Computed values

DyRh2Bi (space group #225); r2SCAN (remark: 4f levels left out); calculated band gap 0.00 eV
BaMg2Sb2 (space group #139); HSE06; calculated band gap 0.87 eV
K7Li4Ca4Ag4 (space group #139); r2SCAN; calculated band gap 0.00 eV
Na2SnO2 (sodium stannite) (space group #60); HSE06; calculated band gap 2.77 eV
BaHg2Tl2 (space group #129); PBEsol; calculated band gap 0.00 eV
Ba(N3)2 (barium diazide) (space group #139); HSE06; calculated band gap 4.57 eV
Cu2ZnGeSe4 (space group I-4); HSE06; calculated band gap 1.16 eV; vs measured: band gap = 1.38 eV (powder, diffuse reflectance)
NaAg3O2 (space group #72); HSE06; calculated band gap 1.79 eV
YMn2H6 (space group F-43m); r2SCAN; calculated band gap 1.55 eV
Mg(IO3)2 (magnesium iodate) (space group #4); HSE06; calculated band gap 5.14 eV
BaI2 (barium diiodide) (space group #129); HSE06; calculated band gap 3.94 eV
ThTiO4 (space group #141); HSE06; calculated band gap 5.50 eV
RaBa3N (space group #63); PBEsol; calculated band gap 0.00 eV
KAlF4 (potassium aluminum tetrafluoride) (space group #8); HSE06; calculated band gap 9.36 eV
K2TaSbO6 (space group #166); G0W0 with spin-orbit coupling; calculated band gap 3.71 eV
HfZrSe2S4 (space group #6); evGW0; calculated band gap 1.45 eV
LiSc2F7 (space group #127); HSE06; calculated band gap 7.79 eV
CsNaSb2Se4 (space group #13); G0W0 with spin-orbit coupling; calculated band gap 2.12 eV
SrInCl3 (space group #36); HSE06; calculated band gap 3.92 eV
chalcopyrite CuBS2; HSE06; calculated band gap 2.75 eV; vs measured: band gap = 3.61 eV (powder, UV-Vis diffuse reflectance)
ZnHBr (space group #19); G0W0 with spin-orbit coupling; calculated band gap 6.20 eV
Na4Mg5Se5Cl4 (space group #31); HSE06; calculated band gap 3.31 eV
RbMoO3F (space group #4); HSE06; calculated band gap 3.48 eV
MgPdF4 (space group #140); r2SCAN; calculated band gap 1.25 eV